DFT results

Calculations on A15 Nb3Sb with PBE yield a ν_VRH of 0.293, a longitudinal sound velocity v_l (polycrystalline) of 5.612 km/s, a transverse acoustic velocity v_T in polycrystalline form of 3.034 km/s and a θ_D from the mean sound velocity of 380.8 K. Experimentally, Nb3Sb (Pm-3n) has a Debye temperature of 345 K (by calorimetry).